GeBiSbSe4, Se_Sb^0 center in a sheet, cell size N_atoms = 28
functional: rev-vdW-DF2
z_max − z_min of the atomic positions: 10.61 Å
average outward breathing displacement of the defect's nearest neighbours: 0.087 Å
maximum host-atom displacement: 0.263 Å

TiS2 [P-3m1], sheet, 2 layers
functional: PBE
electron work function: 5.84 eV

monoclinic GeSSe [C2], Ga_Ge center, site fraction 1/12
functional: PBEsol
a: 10.97 Å
lattice constant b: 5.669 Å
unit cell dimension c: 5.507 Å
mean dopant–neighbour distance over the 4 closest atoms: 2.359 Å
relative change in mean atomic volume: -1.496 %

GaP (gallium(III) phosphide), (110) surface plane, d_slab = 15.6 Å
functional: revPBE
theoretical E_g: 1.25 eV
lab value: bulk GaP (sphalerite, F-43m): band gap = 2.24 eV (298 K)

rhombohedral WSSe [R3m]
functional: LDA
theoretical smallest direct gap: 1.873 eV
lab value: WSSe (alloy, P63/mmc): optical gap = 1.77 eV (1 layer, micro-photoluminescence peak)

HfSSe, sheet
functional: SCAN
theoretical maximum gap around the Fermi energy: 0.959 eV
theoretical gap between the highest occupied and lowest unoccupied levels: 0.959 eV

monoclinic Ni2AlIn5 [P2/m]
functional: PBE
electronic density of states near the Fermi level (within about 0.4 eV): 0.450 states/eV per atom

monoclinic RuCo6 [C2/m]
functional: PBEsol
electronic density of states near the Fermi level (within about 0.2 eV): 1.460 states/eV per atom
electron spin polarization in an energy window around E_F: -25.87 %
largest local magnetic moment (spin contribution): 1.554 Bohr magnetons